Formula; Space group; Case; Method; Remark; Result; measured
(0001)-oriented NdNi6Ge4 surface; P-6m2, hexagonal; spin-restricted; LDA; -; surface energy 1.81 J/m²; -
Cd5SeS4; Cmc21, orthorhombic; -; r2SCAN+rVV10; -; "shear modulus 15 GPa; Young's modulus 43 GPa"; -
Y2FeAl3; R-3m; -; r2SCAN; -; volume 19.4 Å³ per atom; -
RuPt7; Fm-3m, cubic; -; r2SCAN; -; magnetic moment 0.00 μB per atom; -
TmAgTe2; P-3m1, trigonal; -; r2SCAN+rVV10, harmonic; -; "lowest optical phonon at Γ (negative if imaginary) by r2SCAN 51 cm⁻¹; highest phonon at Γ without the LO shift by r2SCAN 145 cm⁻¹; lowest phonon among the waves that double the cell (negative if imaginary) by r2SCAN 29 cm⁻¹; most imaginary phonon (negative, or 0 if there is none) by r2SCAN 0 cm⁻¹; top of the phonon spectrum by r2SCAN 166 cm⁻¹; mean phonon frequency by r2SCAN 90 cm⁻¹"; -
delafossite copper gallium oxide; R-3m, rhombohedral; -; HSE06 with spin-orbit coupling where it matters, at 300 K; -; density-of-states mass of the holes in HSE06 11.41 mₑ; -
Zr5Al2C3; R-3m, rhombohedral; compare: mixture; LDA against the same mixture relaxed again; -; energy in LDA above the mixture of its competing phases 13 meV per atom; -
(105)-oriented CaNb2Ir2 surface; I4/mmm, tetragonal; -; r2SCAN+rVV10; -; surface energy 2.02 J/m²; -
(103)-oriented cadmium tin phosphide chalcopyrite surface; -; -; r2SCAN+rVV10; -; surface energy 0.84 J/m²; -
(10-14)-oriented ZrTaC2 surface; R-3m, rhombohedral; -; r2SCAN; -; adsorption energy of H by r2SCAN -0.022 eV; -
(100)-oriented GdNiC2 surface; Amm2, orthorhombic; -; r2SCAN; -; surface energy 1.77 J/m²; -
Ca3SnTe4; P4/mmm; -; PBEsol; -; bulk modulus 42 GPa; -
ilmenite-type magnesium metastannate; R-3, rhombohedral; titanium dopant on a tin site; the study of a defect (r2SCAN, against HSE06's band edges, with one trapped carrier's self-interaction removed); -; defect's formation energy in mid-gap, under the growth that favours it 0.31 eV; -
magnesium heptaboride; Imma, orthorhombic; -; HSE06; -; theoretical band gap 2.15 eV; band gap = 1.9 eV (single crystal, UV-vis spectroscopy)
pyrochlore neodymium zirconate; -; -; r2SCAN; -; volume 14.0 Å³ per atom; volume = 13.86 Å³/atom (diffraction)
(10-11)-oriented Ir3AsSe7 surface; R3, rhombohedral; -; r2SCAN+rVV10; may be polar; surface energy 1.21 J/m²; -